Simulation summary

TlAgGeF6 [#149] by DD-r2SCANH => computed direct gap E_g,dir 8.015 eV
La2CdSiO6 [#148] by AM05 => computed direct gap E_g,dir 4.088 eV
SnCuAsSe [#160], using the CuGeAsSe cell parameters by HSE (remark: doubtful) => computed direct gap E_g,dir 0.446 eV
wurtzite BP [P63mc] by WC => computed direct gap E_g,dir 2.726 eV; vs measured: BP (F-43m): smallest direct gap 4.25 eV (film, photo- and electroreflectance)